Benchmark for A15 V3Pb

Band gap: calculated: mBEEF 0.00 eV; r2SCAN 0.00 eV; LDA 0.00 eV; rVV10 0.00 eV; LDA (VWN) 0.00 eV; BLYP 0.00 eV; SCAN 0.00 eV; PBEsol+DMFT 0.00 eV; WC 0.00 eV; PBEsol 0.00 eV; AM05 0.00 eV; HSE06 0.00 eV; PBE 0.00 eV; MS2 0.00 eV | experiment: 0 eV (A15, a metal, no gap)
Lattice constant a: calculated: PBE 5.02 Å; r2SCAN 4.991 Å | experiment: 4.937 Å (A15)
Volume: calculated: MACE-MPA-0 (machine-learned potential) 15.74 Å³/atom; MS2 15.33 Å³/atom; LDA 14.72 Å³/atom; PBE 15.82 Å³/atom; HISS 15.1 Å³/atom; PET-OMAD-S (machine-learned potential) 15.24 Å³/atom; HSE06 15.29 Å³/atom; BLYP 16.63 Å³/atom; mBEEF 15.45 Å³/atom; r2SCAN 15.54 Å³/atom; SCAN 15.45 Å³/atom; SevenNet-0 (machine-learned potential) 15.88 Å³/atom; AM05 15.16 Å³/atom; PBEsol 15.22 Å³/atom | experiment: 15.04 Å³/atom (diffraction)